* A15 niobium-three-tin: DFT (r2SCAN) lattice constant a 5.302 Å; vs experimental value: a = 5.29 Å (powder, 288 K, pulverized single crystal, X-ray diffraction)
* Heusler Ru<sub>2</sub>MnSi (Fm-3m), r²SCAN-relaxed geometry: RPA (remark: from α-Mn) formation energy -0.47 eV per atom
* Bi<sub>2</sub>I<sub>4</sub>O<sub>13</sub> (P2<sub>1</sub>2<sub>1</sub>2<sub>1</sub>): BEEF-vdW lattice constant a 5.977 Å, lattice constant b 12.611 Å, lattice constant c 17.330 Å; vs experimental value: a = 5.683, b = 12.394, c = 16.849 Å (163 K, diffraction, on the paper's own axes)
* zirconium triselenide (P2<sub>1</sub>/m): PBE0 formation energy -1.24 eV per atom
* Tl<sub>4</sub>CdI<sub>6</sub> (P4/mnc), after r2SCAN+rVV10 structural relaxation: DD-RSH-CAM with spin-orbit coupling computed least direct gap 2.60 eV; vs experimental value: band gap 2.8 eV (direct)
* La<sub>3</sub>CuO<sub>2</sub>S<sub>3</sub> (Pnma): DFT-PBE computed least direct gap 1.00 eV
* Na2W2O7 (Cmce): r2SCAN, corrected for spin-orbit coupling formation energy -2.33 eV per atom; vs experimental value: formation enthalpy -574.8 kcal/mol (298 K)
* akermanite dicalcium magnesium disilicate: DFT (LDA) elastic constant C33 169 GPa, elastic constant C44 28.4 GPa, elastic constant C66 62.1 GPa; vs experimental value: C33 151 GPa (295 K, piezoelectric resonance), C44 30 GPa (295 K, piezoelectric resonance), C66 54 GPa (295 K, piezoelectric resonance)